Computed values

Formula	Space group	System	Functional	Calculated E_g [eV]	measured
Na2O	Fm-3m	-1% uniaxial strain along [001]	GW (G₀W₀@PBE)	3.69	-
rock-salt BaSe	Fm-3m	+1.5% biaxial strain in the (001) plane	PBE0@PBE	3.43	unstrained BaSe (Fm-3m): band gap = 3.58 eV